DFT results

Task: estimate the hybrid DFT (HSE06) result for V2AlC MAX phase in P63/mmc (-0.5% biaxial strain in the (11-20) plane).
Answer: average volume per atom 11.5 Å³/atom

Q: What does DD-PBE0 give for Cd7 Mg1 S1 Se7 in P3m1, No. 156 ((0001) plane strained biaxially by -1.5%, remaining dimensions unchanged)?
A: The calculated minimum direct band gap is 1.839 eV.

Task: estimate the DFT (LDA) result for Al2 As2 Ga1 Sb1 in Imm2, No. 44 (+2.4% (010) biaxial strain).
Answer: average volume per atom 24.9 Å³/atom

Q: What does PET-MAD-S 1.6 (machine-learned potential) give for ordered Hg0.6Zn0.4Te in Imm2, No. 44?
A: The polycrystalline shear modulus in the Voigt-Reuss-Hill approximation is 16.45 GPa, the VRH Young's modulus is 43.71 GPa, the ν (Hill average) is 0.329, the longitudinal sound speed in the polycrystalline material is 3.034 km/s, the shear sound speed (polycrystalline) is 1.532 km/s and the elastic Debye temperature θ_D is 160.3 K.

Task: estimate the hybrid DFT (HSE06) result for SnGe in P3m1 (at 1.5 GPa).
Answer: density of electronic states g(E) within roughly 0.2 eV on either side of the Fermi level 0.070 states/eV per atom

Q: What does DFT-PBEsol give for Al1 Ga5 P6 in P31m, No. 157 (remark: without LO-TO splitting)?
A: The maximum zone-center phonon frequency (no LO-TO splitting) is 430 cm⁻¹.

Q: What does DFT-PBEsol give for B2 IrAl in Pm-3m (+0.75% biaxial strain in the (110) plane)?
A: The density of electronic states g(E) within roughly 0.2 eV on either side of the Fermi level is 0.283 states/eV per atom, the average v_F is 3.548 10⁵ m/s, the E(ε) − E(0) is 1.991 meV/atom and the mean biaxial stress (tension positive) is 3.154 GPa.

Q: What does HSE12s give for dimanganese nitride in P6_3/mmc, No. 194 (+2.4% (0001) biaxial strain)?
A: The calculated band gap is 0.00 eV.

Q: What does PET-OMat-S (machine-learned potential) give for Sc2Se2Te in Immm?
A: The polycrystalline shear modulus in the Voigt-Reuss-Hill approximation is 27.09 GPa, the VRH Young's modulus is 67.52 GPa, the ν (Hill average) is 0.246, the longitudinal sound speed in the polycrystalline material is 4.190 km/s, the shear sound speed (polycrystalline) is 2.431 km/s and the elastic Debye temperature θ_D is 267.0 K.

Task: estimate the DFT (LDA) result for CuRh2Al4 in Cmmm.
Answer: density of electronic states g(E) within roughly 0.2 eV on either side of the Fermi level 0.379 states/eV per atom

Q: What does DFT (r2SCAN) give for ordered AlSe0.5S0.5 in Pmn2_1, No. 31?
A: The average volume per atom is 24.9 Å³/atom.

Q: What does DFT (r2SCAN) give for BaYF5 in P4/mmm (-0.75% biaxial strain in the (001) plane)?
A: The calculated minimum direct band gap is 7.352 eV.

Q: What does DFT-PBEsol give for N6 Zn1 in C2, No. 5 (-0.8% (001) biaxial strain)?
A: The E(ε) − E(0) is 0.263 meV/atom and the mean biaxial stress (tension positive) is -0.363 GPa.

Task: estimate the DFT (r2SCAN) result for Ca3 S1 Te2 in P-3m1, No. 164.
Answer: E_form -2.05 eV/atom

Task: estimate the DFT (LDA) result for Ti3Ge in Pm-3n (on the lattice of Ti3Sn).
Answer: magnetization M 0.00 μ_B/atom

Task: estimate the DFT-PBEsol result for Na2ZnGeSe4 in Pc.
Answer: elastic Debye temperature θ_D 183.5 K

Task: estimate the DFT (r2SCAN) result for Al3 As3 Ga1 P1 in Cm, No. 8.
Answer: shortest bond length from P to its first coordination sphere 2.380 angstrom and distance from P to its farthest first-shell neighbor 2.400 angstrom

Q: What does PET-MAD-S 1.6 (machine-learned potential) give for Pb1 Se2 Sr1 in R-3m, No. 166?
A: The elastic stiffness coefficient c44 is 38.99 GPa, the ν (Hill average) is 0.245, the longitudinal sound speed in the polycrystalline material is 3.701 km/s, the shear sound speed (polycrystalline) is 2.151 km/s and the elastic Debye temperature θ_D is 228.0 K.

Task: estimate the revTPSS result for Al6 Cu1 Pt4 Rh1 in I4/mmm, No. 139.
Answer: density of electronic states g(E) within roughly 0.4 eV on either side of the Fermi level 0.335 states/eV per atom

Task: estimate the DFT (r2SCAN) result for As1 Sb1 Si1 Zn1 in I2_12_12_1, No. 24.
Answer: electron effective mass m* 0.09 m0

Q: What does DFT-PBEsol give for Ca1 Ga4 O10 Pb3 in P1, No. 1?
A: The unit cell dimension a is 5.585 angstrom, the b-axis lattice constant is 5.739 angstrom, the lattice parameter c is 8.393 angstrom, the density ρ is 7.680 g/cm³ and the average nearest-neighbour interatomic distance is 2.020 angstrom.

Task: estimate the hybrid DFT (HSE06) result for Cs1 Na1 O2 Zn1 in C2/c, No. 15.
Answer: calculated band gap 3.74 eV

Q: What does DFT (LDA) give for 4H-silver ([11-20] axis strained uniaxially by -2.4%) (remark: doubtful)?
A: The E(ε) − E(0) is 2.826 meV/atom.

Experimentally, BaSe (Fm-3m) has a volume of 35.94 Å³/atom (diffraction).
Q: What does MS-PBEl give for barium selenide in P6_3/mmc, No. 194?
A: The average volume per atom is 37.0 Å³/atom.

Q: What does hybrid DFT (HSE06) give for Hf1 Ni1 Ru1 Sc1 in F-43m, No. 216?
A: The average volume per atom is 16.2 Å³/atom.

Q: What does HSE06+BSE give for Mg2HfTiO6 in R3?
A: The E_B of the lowest-lying direct exciton is 1.238 eV, the lowest dipole-allowed exciton energy is 4.453 eV and the refractive index at 589 nm including excitonic effects is 2.119.

Task: estimate the hybrid DFT (HSE06) result for Ge1 O4 V1 in I-4, No. 82 ([001] axis strained uniaxially by -1%) (remark: without LO-TO splitting).
Answer: maximum zone-center phonon frequency (no LO-TO splitting) 967 cm⁻¹

Task: estimate the HSE12 result for Ga2 O5 Zn2 in R3m, No. 160.
Answer: average volume per atom 10.8 Å³/atom

Task: estimate the DFT-PBEsol result for Co1 Mn1 Ni1 Tl1 in F-43m, No. 216.
Answer: B_0 161 GPa

Q: What does DFT-PBEsol give for Cu1 Ir2 Rh2 in Cm, No. 8 (remark: without LO-TO splitting)?
A: The maximum zone-center phonon frequency (no LO-TO splitting) is 229 cm⁻¹.

Q: What does PET-OMAD-S (machine-learned potential) give for Zn4Hf4BiSb3 in I4mm?
A: The shear sound speed (polycrystalline) is 1.964 km/s and the elastic Debye temperature θ_D is 237.0 K.

Q: What does DFT (r2SCAN) give for Au2 Cr1 Pd1 in P4/mmm, No. 123?
A: The density ρ is 14.17 g/cm³, the average nearest-neighbour interatomic distance is 2.837 angstrom, the unit cell dimension a is 4.013 angstrom, the lattice parameter c is 4.019 angstrom and the mean distance between the gold site and the 12 closest atoms is 2.839 angstrom.